First-principles data

| Compound | Symmetry | Case | Theory | Remark | Result | experiment |
|---|---|---|---|---|---|---|
| rock-salt RbBr | - | -1% biaxial strain parallel to (001) | SevenNet-l3i5 (machine-learned potential) | - | V/N 43.0 Å3/atom | unstrained RbBr (Fm-3m): volume 40.65 Å³/atom (diffraction) |
| Al1 Cu1 Ni1 Ru1 | F-43m | - | MACE-MPA-0 (machine-learned potential) | - | K0 172 GPa | - |
| Ba3NSb | Pm-3m | on the lattice of Sr3NSb | r2SCAN meta-GGA | without LO-TO splitting | maximum zone-center phonon frequency (no LO-TO splitting) 147 cm⁻¹ | - |
| L12 Ni3Ge | - | - | GGA-PBEsol | - | unit cell dimension a 3.526 Å; mass per unit volume 9.422 g/cm^3; average nearest-neighbor distance 2.493 Å; smallest first-neighbour distance of nickel 2.493 Å; d_max from Ni to its first coordination shell 2.493 Å | a = 3.556 Å (Cu3Au type) |
| CsRbAgInCl6 | F-43m | on the lattice of CsRbAgInBr6 | GGA-PBEsol | - | average nearest-neighbor distance 2.868 Å; ⟨dNN⟩ (Cl site, 2-fold coordination) 2.721 Å | - |
| monoclinic NaOH | - | +1% biaxial strain parallel to (001) | GGA-PBEsol | - | energy relative to the unstrained structure 0.470 meV/atom; average in-plane stress (tensile positive) 1.004 GPa | - |
| ordered GaAs0.8Sb0.2 | Cm | - | MACE-MPA-0 (machine-learned potential) | - | formation energy from the elements -0.30 eV per atom | - |
| berndtite (SnS2) | P-3m1 | +1.6% biaxial strain parallel to (0001) | DFT-LDA | - | harmonic mean of the directional hole effective masses 0.368 mₑ; energy relative to the unstrained structure 4.477 meV/atom; average in-plane stress (tensile positive) 2.058 GPa | - |
| Mg2CdZn3O6 | Cm | -2.25% uniaxial strain along [001] | MACE-MPA-0+D3(BJ) (machine-learned potential) | - | V/N 12.6 Å3/atom | - |
| Co3 Fe1 Mn1 Pt3 | R-3m | - | PET-OMat-S (machine-learned potential) | without LO-TO splitting | maximum zone-center phonon frequency (no LO-TO splitting) 271 cm⁻¹ | - |
| Bi1 O3 Sc1 | R3c | - | GGA-PBE | - | computed VBM–CBM gap 3.12 eV | - |
| ordered GaAs0.5Sb0.5 | R3m | ε_[0001] = +3%, uniaxial | CHGNet 0.3.0 (machine-learned potential) | - | V/N 26.8 Å3/atom | - |
| Ag1 Al5 S8 | F-43m | pressure: 3 GPa | optB88-vdW | - | computed minimum direct band gap 1.487 eV | - |
| Br1 Cs1 | Pm-3m | fixed TlBr cell | GGA-PBEsol | - | electron effective mass m* 0.44 mₑ | - |
| Ca1 Cd1 F4 | P4/nmm | - | PET-MAD-S 1.6+D3(BJ) (machine-learned potential) | - | minimum optical phonon frequency ω_min at the Γ point (imaginary modes negative) -126.0 cm⁻¹ | - |
| Hf1 K1 La1 Nb1 O6 | F-43m | pressure: 2.5 GPa | GGA-PBEsol | - | D(E) averaged from about 0.2 eV below to about 0.2 eV above EF 0.245 states/eV per atom | - |
| Ga2SeS | P21/m | - | PBE+D3(BJ) | without LO-TO splitting | maximum zone-center phonon frequency (no LO-TO splitting) 334 cm⁻¹ | GaSe0.5S0.5 (alloy, layered hexagonal, P63/mmc): highest zone-centre phonon 340 cm⁻¹ (Raman spectroscopy) |
| Si2 Ta1 | Fddd | - | GGA-PBE | - | D(E) averaged from about 0.2 eV below to about 0.2 eV above EF 0.285 states/eV per atom | - |
| Al12 As8 P1 Sb3 | Cm | +1% biaxial strain parallel to (001) | GGA-PBE | - | V/N 25.1 Å3/atom | - |
| Cs1 Re1 S4 | I41/amd | - | GGA-PBEsol | - | harmonic mean of the directional hole effective masses 1.083 mₑ | - |
| bcc Co | - | - | GGA-PBE | - | mass per unit volume 8.849 g/cm^3; average nearest-neighbor distance 2.431 Å; unit cell dimension a 2.807 Å; ⟨dNN⟩ (Co site, 8-fold coordination) 2.431 Å | a = 2.827 Å (bcc); Co (ε, hexagonal, P63/mmc): density 8.85 g/cm³ |
| zinc-blende GaN | F-43m | - | GW (G₀W₀@PBE) | - | computed VBM–CBM gap 2.41 eV | band gap 3.3 eV (zincblende, 0 K) |
| MnPdGe | P-62m | spins ferromagnetic | WC | - | D(E) averaged from about 0.4 eV below to about 0.4 eV above EF 0.419 states/eV per atom; DOS spin polarization near EF -37.98 %; largest single-site spin moment (m_max) 3.615 Bohr magnetons | - |
| ordered Si0.5Ge2.5P4 | Pm | - | DFT-LDA | - | formation energy from the elements 0.21 eV per atom | - |
| Nb2S3Se | - | sheet, +2.4% biaxial strain in its plane | GFN1-xTB (tight binding) | - | D(E) averaged from about 0.2 eV below to about 0.2 eV above EF 1.411 states/eV per atom; energy relative to the unstrained structure 9.112 meV/atom; mean in-plane 2D stress (positive = tensile) 1.767 N/m | - |
| Ge1 Si1 Ta1 Ti1 | Pmmm | - | MACE-MPA-0 (machine-learned potential) | - | minimum optical phonon frequency ω_min at the Γ point (imaginary modes negative) -36.21 cm⁻¹ | - |
| Pt2 Si3 Ta1 | Pmc21 | - | PET-OMat-S (machine-learned potential) | - | K0 171 GPa | - |
| BiRuO3 | R3c | -1% biaxial strain in the (11-20) plane | GGA-PBE | - | D(E) averaged from about 0.2 eV below to about 0.2 eV above EF 0.603 states/eV per atom | - |
| Mo3 Ni1 | P2/m | - | GGA-PBE | - | D(E) averaged from about 0.2 eV below to about 0.2 eV above EF 0.893 states/eV per atom; ⟨vF⟩ 3.530 10⁵ m/s | - |
| Pb1 S2 Yb1 | R-3m | - | GGA-PBEsol | doubtful | formation energy from the elements -1.43 eV per atom | - |
| Co2 Fe2 Ni3 Pd1 | Pmm2 | +3% biaxial strain parallel to (001) | r²SCAN+rVV10 | - | magnetization M 1.52 Bohr magnetons per atom | - |
| Co3 O8 P1 V1 | C2/m | - | PBE+U | - | unit cell dimension a 11.47 Å; cell length b 6.018 Å; unit-cell parameter c 8.193 Å; interaxial angle β in the conventional cell 90.40 deg | - |